Simulation summary

compound & symmetry & case & theory & remark & average volume per atom [Å³ per atom] & observed \\
\hline
B$_2$AsN & P$\bar{4}$m2 & under biaxial strain of +0.5% in the (001) plane & GFN1-xTB (tight binding) & - & 10 & - \\
Li$_2$AlO$_2$F & P$\bar{3}$m1 & - & r2SCAN & - & 8 & - \\
InAl4P4Sb & R3m & - & BEEF-vdW & - & 24 & - \\
SrCd$_2$F$_6$ & P$\bar{3}$1m & - & WC & - & 17 & - \\
Cu$_2$SnS$_3$ & Imm2 & - & MACE-MPA-0 (machine-learned potential) & - & 20 & Cu2SnS3 (Cc): volume 20.11 Å³/atom (diffraction) \\
VAu$_3$Cu$_2$ & P4/mmm & - & HSE06 & not the ground state; doubtful & 15 & - \\
Cs2LiSbCl6 & Fm-3m & - & LDA & - & 26 & - \\
V$_2$SiMoC$_4$ & P3m1 & under biaxial strain of -1.5% in the (0001) plane & SCAN & - & 11 & - \\
Hf2ZrSnSe6S2 & C2 & - & rVV10 & - & 26 & - \\
MoP$_2$ & Fd$\bar{3}$m & - & PBEsol & - & 46 & - \\
SrCu$_2$O$_2$ & I4$_1$/amd & under uniaxial strain of -1% in the [001] direction & r2SCAN & - & 15 & - \\
Rh$_2$PtAl$_3$ & P4/mmm & - & optB88-vdW & - & 14 & - \\